{"formula": "NaCaPd6", "sg": "P6_3/mmc", "xc": "r²SCAN", "formation enthalpy [eV per atom]": -0.24}
{"formula": "Nb5Ge4", "sg": "Pnma", "xc": "r²SCAN", "formation enthalpy [eV per atom]": -0.45}
{"formula": "KNa7Ba4Mg4(PO4)8", "sg": "P1", "xc": "r²SCAN", "formation enthalpy [eV per atom]": -2.79}
{"formula": "Na2Zr7N10", "sg": "C2/m", "xc": "r²SCAN", "formation enthalpy [eV per atom]": -1.61}
{"formula": "ZrTiO4", "sg": "C2/c", "experimental value": "ZrTiO4 (alloy, Pbcn): formation enthalpy -2024 kJ/mol (298 K, oxide-melt solution calorimetry)", "xc": "r²SCAN", "formation enthalpy [eV per atom]": -3.54}
{"formula": "LaTa2VO9", "sg": "Pna21", "xc": "r²SCAN", "formation enthalpy [eV per atom]": -3.16}
{"formula": "ZnHfTe", "sg": "P4/nmm", "xc": "GGA-PBEsol", "formation enthalpy [eV per atom]": -0.35}
{"formula": "MgNiSiO4", "sg": "P4_122", "xc": "r2SCAN+U", "formation enthalpy [eV per atom]": -2.59}
{"formula": "ThTaMoO6", "sg": "P2_1/c", "xc": "r2SCAN+U+rVV10", "formation enthalpy [eV per atom]": -3.16}
{"formula": "ZnGeWO6", "sg": "P312", "xc": "r²SCAN", "formation enthalpy [eV per atom]": -1.90}
{"formula": "NaY11Zr3TcO24", "sg": "P1", "xc": "r²SCAN", "formation enthalpy [eV per atom]": -3.55}
{"formula": "La3BiO6", "sg": "Ia-3", "xc": "HSE", "formation enthalpy [eV per atom]": -2.90}